Q: What does rev-vdW-DF2 give for PbGeO2 (space group Cm) (at 2 GPa)?
A: The lattice parameter along the a axis is 4.903 Å, the unit-cell parameter b is 4.797 Å, the c is 11.21 Å, the mass density is 7.867 g/cm³, the nearest-neighbor distance averaged over all atoms is 2.005 Å and the shortest Ge nearest-neighbour distance is 1.908 Å.

Q: What does DFT-PBEsol give for CsLaS2 (space group R-3m) (+3% biaxial strain in the (0001) plane)?
A: The lattice parameter along the a axis is 4.411 Å, the c is 23.25 Å, the mass density is 4.272 g/cm³, the nearest-neighbor distance averaged over all atoms is 3.074 Å, the shortest Cs nearest-neighbour distance is 3.528 Å and the longest Cs–X distance (X = first-shell neighbor) is 3.528 Å.
In the lab, unstrained CsLaS2 (R-3m) shows a = 4.303, c = 24.088 Å.

Task: estimate the DFT-r2SCAN result for ordered Sc0.5Al0.5N (space group R-3m, #166) (ordered, space group R-3m, 25% unlike pairs).
Answer: lattice parameter along the a axis 3.032 Å, c 29.69 Å, mass density 4.213 g/cm³ and nearest-neighbor distance averaged over all atoms 2.127 Å

Task: estimate the DFT-PBEsol result for Cu2PbSnTe4 (space group I-4, #82).
Answer: lattice parameter along the a axis 6.376 Å, c 12.54 Å, mass density 6.277 g/cm³ and nearest-neighbor distance averaged over all atoms 2.652 Å